Computed values

At the DFT (r2SCAN) level, PbNbAsO6 in P312 shows a hole mass (harmonic mean over directions) of 0.640 m_e, a shear modulus (Hill average) of 45.13 GPa, a Young's modulus (Hill average) of 119.8 GPa, an elastic constant C11 of 246.7 GPa and an elastic constant C12 of 140.5 GPa.

At the DFT (PBE) level, PbTiO2Se in Pmm2, no. 25 shows a volume of 19 Å³/atom.

According to r2SCAN+rVV10, Ca2Mn2N in P4/mmm, no. 123 (+1% biaxial strain in the (001) plane, other dimensions held) has a net magnetic moment of 0.0 μB/atom.

At the SCAN level, HfSiN2O in Cm, no. 8 shows a mean electron effective mass of 0.95 m_e.

At the rVV10 level, HfO2 in Pca21 shows a calculated smallest direct gap of 4.517 eV. As measured, HfO2 (monoclinic, P21/c) has a smallest direct gap of 5.61 eV (powder, 300 K, diffuse reflectance).

According to DFT (PBEsol), Ni5AuZn6 in Pmmm, no. 47 (+2% biaxial strain in the (100) plane) has a lattice constant a of 3.283 Å, a lattice constant b of 5.462 Å, a lattice constant c of 8.197 Å, a density of 9.972 g/cm³, a mean distance to the nearest neighbour of 2.505 Å and a shortest distance from Zn to its first shell of neighbours of 2.473 Å.

According to PBE+D3(BJ), W2SeTe3 in P-6m2 (P3m1 order with 15% unlike pairs) has a mean electron effective mass of 0.45 m_e.

According to GW (G0W0@PBE), HfSnO4 in Cmmm has a calculated band gap of 3.7 eV.

According to WC, a sheet of BN has an electron affinity of 1.5 eV.

According to r2SCAN+rVV10, ZnGeO2 in P4mm has a mean electron effective mass of 0.59 m_e.

According to PBE+U, Ba2VGa3O8 in P21, no. 4 has a formation energy of -2.6 eV/atom.

At the MACE-MPA-0 (machine-learned potential) level, LaYTi2O6 in P4/mmm, no. 123 shows a volume of 12 Å³/atom.

According to DFT-LDA, ScGe2SbSe5 in P3m1, no. 156 has a lowest optical phonon at the zone centre (negative if imaginary) of 35.15 cm⁻¹.

According to PET-OMat-S (machine-learned potential), fluorite-type CoSi2 in Fm-3m has a lowest optical phonon at the zone centre (negative if imaginary) of 319.1 cm⁻¹.

At the PBEsol+U level, CSiO4 in F-43m, no. 216 shows a mean electron effective mass of 0.64 m_e.

At the DFT (PBEsol) level, Al3InP4 in P-43m, no. 215 (+0.5% uniaxial strain along [001]) (remark: without LO-TO splitting) shows a highest zone-center phonon frequency of 424 cm-1.

According to HSE06@PBE, GaAlSb2 in Cm, no. 8 has a calculated smallest direct gap of 0.928 eV.

According to DFT (PBEsol), B2 MgSc in Pm-3m, no. 221 has a volume of 23 Å³/atom.

According to PET-OMAD-S (machine-learned potential), AgCuO in Cmme, no. 67 (at 10 GPa) (remark: without LO-TO splitting) has a highest zone-center phonon frequency of 648 cm-1.

At the DFT (PBEsol) level, VWS4 in P-3m1, no. 164 shows a density of states within about 0.4 eV of the Fermi level of 0.366 states/eV per atom, a spin polarisation near the Fermi level of -6.65 % and a largest spin moment on one atom of 0.292 μB.

At the PBE+D3(BJ) level, HfZrS3Se in P3m1, no. 156 (+1.2% biaxial strain in the (0001) plane) shows a strain normal to the (0001) plane of -0.501 %.

At the DFT (PBEsol) level, TiMo in C2/m, no. 12 shows a calculated band gap of 0.0 eV.

According to r2SCAN+rVV10, a sheet of HfTaS2Te2 has a work function of 4.7 eV.

According to PBE+U, Pb2ZrCrO6 in Pmm2, no. 25 has a largest spin moment on one atom of 2.110 μB.

According to PBEsol+U, BST 50/50 in R3m, no. 160 (+2% biaxial strain in the (0001) plane) has a hole mass (harmonic mean over directions) of 1.244 m_e.

According to GFN1-xTB (tight binding), W2SSe3 in P3m1 (-0.5% uniaxial strain along [1-100]) has a hole mass (harmonic mean over directions) of 0.773 m_e, an energy relative to the unstrained cell of 0.265 meV/atom and a uniaxial stress, positive in tension of -0.926 GPa.

At the PET-OMat-S (machine-learned potential) level, NbTi3Si4 in Pmmm, no. 47 shows a formation energy of -0.5 eV/atom.

At the DFT-LDA level, Ca6SnGeO2 in P4/mmm, no. 123 (+2.4% biaxial strain in the (001) plane, other dimensions held) shows a calculated band gap of 0.0 eV.

At the DFT (PBEsol) level, YZnNi4 in Cmmm, no. 65 shows a density of 7.962 g/cm³, a mean distance to the nearest neighbour of 2.467 Å, a lattice constant a of 4.850 Å, a lattice constant b of 8.448 Å, a lattice constant c of 3.961 Å and a mean distance from the Zn site to its 8 nearest neighbours of 2.455 Å.

At the DFT (PBEsol) level, Ca2AlNbO6 in P4/mmm (remark: doubtful: it includes the strain energy of another functional's geometry) shows a formation energy of -3.0 eV/atom.

At the HSE06@PBE level, a sheet of Zn2NBr (+2% biaxial strain in its plane) (remark: doubtful) shows an electron affinity of 3.6 eV.

At the PW91 level, RuNiAl2 in Cmmm (P4/mmm order with 67% unlike pairs) shows a volume of 13 Å³/atom.